Computed values

Q: What does MACE-MPA-0 (machine-learned potential) give for TaMo6 (R-3m) (-1% (0001) biaxial strain)?
A: The cell volume per atom is 16 Å^3/atom.

Q: What does PBEsol give for MoS3 (P63)?
A: The cell volume per atom is 20 Å^3/atom.

Q: What does PET-MAD-S 1.6 (machine-learned potential) give for Hf2MoCu (P4/mmm)?
A: The cell volume per atom is 18 Å^3/atom.

Q: What does N12 give for anatase-type ZrO2 (I41/amd) (at 8 GPa)?
A: The cell volume per atom is 13 Å^3/atom.
In experiments on ZrO2 (P21/c) at ambient pressure, the volume is 11.73 Å³/atom (298 K, diffraction).

Q: What does LDA give for β-Si3N4 (P63/m)?
A: The cell volume per atom is 10 Å^3/atom.
As measured, Si3N4 (P63/m) has a volume of 10.39 Å³/atom (200 K, diffraction).

Task: estimate the PET-MAD-S 1.6 (machine-learned potential) result for AlB2P3 (P3m1).
Answer: cell volume per atom 14 Å^3/atom

Task: estimate the HSE06 result for rock-salt HfN (ε_[111] = -2.4%, uniaxial).
Answer: cell volume per atom 11 Å^3/atom
When unstrained HfN (Fm-3m) is measured, the volume is 11.53 Å³/atom (diffraction).

Q: What does vdW-DF2 give for Cd2Sn3O8 (C2/m) (at a pressure of 4.5 GPa)?
A: The cell volume per atom is 15 Å^3/atom.

Task: estimate the SevenNet-0 (machine-learned potential) result for CaLaPd2As2 (P-3m1).
Answer: cell volume per atom 22 Å^3/atom

Task: estimate the rVV10 result for CaMgVI6 (P312) (+1% (0001) biaxial strain).
Answer: cell volume per atom 36 Å^3/atom

Q: What does PBEsol give for NbRhCu4 (F-43m) (at a pressure of 9 GPa)?
A: The cell volume per atom is 12 Å^3/atom.

Q: What does SevenNet-0 (machine-learned potential) give for Ga2Al3O8 (C2/m) (+2% (010) biaxial strain)?
A: The cell volume per atom is 10 Å^3/atom.